Simulation summary

According to rSCAN, TaMnFe4 (space group P63mc) (remark: doubtful: it includes the strain energy of another functional's geometry) has a formation energy from the elements of -0.04 eV atom⁻¹.

According to rSCAN, Cu2ZnSnS4 (space group Pmn2_1) (remark: doubtful: it includes the strain energy of another functional's geometry) has a formation energy from the elements of -0.59 eV atom⁻¹. Experiment gives Cu2ZnSnS4 (I-4) a formation enthalpy of -467.6 kJ/mol.

At the PBE level, Sr2LuNbO6 (space group Amm2) (remark: doubtful: it includes the strain energy of another functional's geometry) shows a formation energy from the elements of -3.02 eV atom⁻¹.

According to LAK, KScSn2O6 (space group Pmm2) has a formation energy from the elements of -2.32 eV atom⁻¹.

According to PET-MAD-S 1.6 (machine-learned potential), CsRbSnFI5 (space group Imm2) has a formation energy from the elements of -1.46 eV atom⁻¹.

According to PBEsol, V3WC4 (space group Pm-3m) has a formation energy from the elements of -0.38 eV atom⁻¹.

According to LDA, zinc-blende BP (space group F-43m) has a formation energy from the elements of -0.45 eV atom⁻¹. Measurements on it find a formation enthalpy of -115.5 kJ/mol (cubic, 298 K).

At the PBEsol level, HfSi2Ge3 (space group P3m1) shows a formation energy from the elements of 0.25 eV atom⁻¹.

According to RPBE, LuZrTaV (space group Pmm2) (remark: doubtful: it includes the strain energy of another functional's geometry) has a formation energy from the elements of 0.39 eV atom⁻¹.

At the SevenNet-l3i5 (machine-learned potential) level, FePt2Ni (space group Pmmm) shows a formation energy from the elements of -0.17 eV atom⁻¹.

At the PBE level, NdNi2Sn2 (space group P4/nmm) shows a formation energy from the elements of -0.53 eV atom⁻¹.

At the PET-OMat-S (machine-learned potential) level, Re3B (space group Cmcm) shows a formation energy from the elements of -0.20 eV atom⁻¹.